PBEsol+D3(BJ) gives zinc-blende calcium selenide a volume of 33.4 Å³ per atom.
GGA-PBEsol predicts that Si2Ge3 in R3m, rhombohedral has a volume of 21.6 Å³ per atom.
PET-MAD-S 1.6 (machine-learned potential) predicts that MoPt3 in P4/mmm, tetragonal has a volume of 15.3 Å³ per atom.
MS2 predicts that ZrTa2Ga4 in I4/mmm has a volume of 16.8 Å³ per atom.
HSE predicts that ZrIr2Ga in P4/mmm has a volume of 15.7 Å³ per atom.
OFR2 predicts that CdMg2S2Se in R3m, rhombohedral (at 2 GPa) has a volume of 23.4 Å³ per atom.
PET-OMat-S (machine-learned potential) gives In3Al2P5 in I-4m2, tetragonal (+1% biaxial strain in the (001) plane) a volume of 24.2 Å³ per atom.
PBEsol0 predicts that MgZn4SSe4 in R3m, rhombohedral has a volume of 22.3 Å³ per atom.
r2SCAN+D3(BJ) predicts that tetradymite (Te2Bi2S) in R-3m, rhombohedral has a volume of 31.8 Å³ per atom. Experimentally, Te2Bi2S (R-3m) has a volume of 32.48 Å³/atom (diffraction).
HSE gives AlGa3S2Se4 in Cm a volume of 27.9 Å³ per atom.
DFT-LDA gives AlGaSe5 in I-4, tetragonal (at 2 GPa) a volume of 22.2 Å³ per atom.
PET-OMat-S (machine-learned potential) predicts that Cr2GaB in P63/mmc, hexagonal has a volume of 11.6 Å³ per atom.
HSE predicts that CsRbO in F-43m, cubic has a volume of 28.6 Å³ per atom.
PET-OMAD-S (machine-learned potential) predicts that WGe2 in I4/mmm (+0.75% uniaxial strain along [100]) has a volume of 15.0 Å³ per atom.
r2SCAN-L predicts that W3Mo2C5 in P-6m2, hexagonal has a volume of 10.5 Å³ per atom.
r²SCAN predicts that Pb2Sn2S3Se in R-3m, rhombohedral (-1.5% uniaxial strain along [0001]) has a volume of 26.2 Å³ per atom.
mBEEF predicts that Cu6SnSb in Fm-3m, cubic has a volume of 14.1 Å³ per atom.
HSE predicts that As2Ga2AlSb5 in R3m, rhombohedral has a volume of 31.3 Å³ per atom.
PET-OMat-S (machine-learned potential) gives MgYIr4 in F-43m, cubic a volume of 17.5 Å³ per atom.
GGA-PBEsol predicts that half-Heusler MgPtSb in F-43m, cubic has a volume of 20.6 Å³ per atom.
EAM (force field) predicts that MoPt5 in P-62m, hexagonal has a volume of 15.4 Å³ per atom.
rVV10 predicts that Ge3SeS5 in P3m1 has a volume of 21.0 Å³ per atom.
PET-OMat-S+D3(BJ) (machine-learned potential) predicts that tetragonal barium peroxide has a volume of 16.8 Å³ per atom. Experimentally, BaO2 (I4/mmm) has a volume of 16.52 Å³/atom (diffraction).
PET-MAD-S 1.6+D3(BJ) (machine-learned potential) predicts that rock-salt magnesium telluride has a volume of 25.7 Å³ per atom. When MgTe (P63mc) is measured, the volume is 32.42 Å³/atom (diffraction).